First-principles data

hcp Y (P63/mmc)
functional: PET-OMat-S (machine-learned potential)
mean atomic volume: 33 A^3/atom
observed: volume = 33.18 Å³/atom (diffraction)

B2 MgSc (Pm-3m)
functional: MACE-MPA-0 (machine-learned potential)
mean atomic volume: 23 A^3/atom

rock-salt ScS (Fm-3m), +2% biaxial strain in the (111) plane
functional: RPBE
mean atomic volume: 19 A^3/atom
observed: unstrained ScS (Fm-3m): volume = 17.23 Å³/atom (diffraction)

Ga2AlN3 (I-4m2), +1% biaxial strain in the (001) plane
functional: PBEsol
mean atomic volume: 11 A^3/atom